MS1 gives MoSi2-type PdTi₂ (-0.75% uniaxial strain along [100]) a volume per atom of 15.9 Å3/atom. As measured, unstrained PdTi2 (I4/mmm) has a volume of 16.00 Å³/atom (diffraction).

DFT-PBEsol gives ordered Hf₀.₅Ti₀.₅O₂ (space group #109) a volume per atom of 11.4 Å3/atom.

hybrid DFT (HSE06) predicts that CuGePTe (space group R3m) has a volume per atom of 23.1 Å3/atom.

DFT (r2SCAN) gives ZnLiZrSc (space group #99) a volume per atom of 19.3 Å3/atom.

DFT (r2SCAN) gives Ga₇As₆P (space group #119) a volume per atom of 22.4 Å3/atom.

r2SCAN+D3(BJ) predicts that TiSSe (space group Pmn21) has a volume per atom of 20.8 Å3/atom.

Stillinger-Weber (force field) gives Zn₂CdS₂Se (space group #21) (+0.5% biaxial strain in the (001) plane) (remark: doubtful: it relaxed to a cell whose proportions differ from the given one's by over 8%) a volume per atom of 21.4 Å3/atom.

PET-MAD-S 1.6 (machine-learned potential) gives Au₂Mg₂Sr₂Si₃Ge (space group #5) a volume per atom of 20.8 Å3/atom.

DFT (r2SCAN) gives AlN (aluminum nitride) (space group #160) (at 2.5 GPa) a volume per atom of 10.3 Å3/atom. In experiments on AlN (P63mc) at ambient pressure, the volume is 10.43 Å³/atom (diffraction).

DFT (r2SCAN) gives In₂SrBa₂As₄ (space group #12) a volume per atom of 30.4 Å3/atom.

PET-OMAD-S (machine-learned potential) predicts that Sn₂Zn₃Te₅ (space group #12) has a volume per atom of 25.7 Å3/atom.

r2SCAN+rVV10 gives Nb₂TaTiGe₂ (space group #99) a volume per atom of 16.9 Å3/atom.